DFT results

DFT (r2SCAN) gives Mn2CoGa in P4/mmm, #123 a magnetization M of 2.1 Bohr magnetons per atom. Experiment gives Mn2CoGa (F-43m) a saturation moment per atom of 0.505 μB (polycrystal, SQUID magnetometry at 5 K in 5 T). DFT (r2SCAN) predicts that Nb6WBi in I4/mmm, #139 has a magnetization M of 0.0 Bohr magnetons per atom. DFT (r2SCAN) predicts that MgTcO3 in R-3, #148 has a magnetization M of 0.0 Bohr magnetons per atom. DFT (r2SCAN) gives Ba2Nb2O5 in Cmcm, #63 a magnetization M of 0.0 Bohr magnetons per atom. DFT (r2SCAN) gives Ba2GeO3 in P21/m a magnetization M of 0.0 Bohr magnetons per atom. rev-vdW-DF2 predicts that S in I222, #23 has a magnetization M of 0.0 Bohr magnetons per atom. DFT (r2SCAN) predicts that Hf5Nb3 in R-3m, #166 has a magnetization M of 0.0 Bohr magnetons per atom. DFT (r2SCAN) gives RbNbO3 in R3m, #160 a magnetization M of 0.0 Bohr magnetons per atom. DFT (r2SCAN) gives Zn3ZrS5 in Pmma, #51 a magnetization M of 0.0 Bohr magnetons per atom. DFT (r2SCAN) predicts that Y4RhPt6Ge6 in Im-3m, #229 has a magnetization M of 0.0 Bohr magnetons per atom. DFT (r2SCAN) gives Mn3Au in P63/mmc, #194 a magnetization M of 1.0 Bohr magnetons per atom. DFT (r2SCAN) gives Y3ZrCr6Mn2Al6C6 in Cm, #8 a magnetization M of 0.1 Bohr magnetons per atom.